First-principles data

Task: estimate the RPBE result for hcp Zn (space group P63/mmc).
Answer: a-axis lattice constant 2.675 Å and c-axis length 5.172 Å
Measurements on it find a = 2.665, c = 4.947 Å (hcp, 298 K).

Q: What does PBE0 give for KAg$_{2}$PS$_{4}$ (space group I$\bar{4}$2m, #121)?
A: The a-axis lattice constant is 6.619 Å and the c-axis length is 8.452 Å.
Experiment gives it a = 6.598, c = 8.155 Å (single crystal, 293 K, single-crystal X-ray diffraction).

Q: What does B3LYP give for wurtzite copper hydride?
A: The a-axis lattice constant is 2.907 Å and the c-axis length is 4.677 Å.
In the lab, it shows a = 2.899, c = 4.623 Å (wurtzite).

Q: What does revTPSS give for lanthanum copper oxyselenide (space group P4/nmm, #129)?
A: The a-axis lattice constant is 4.043 Å and the c-axis length is 8.649 Å.
Experiment gives it a = 4.067, c = 8.797 Å (powder, X-ray diffraction).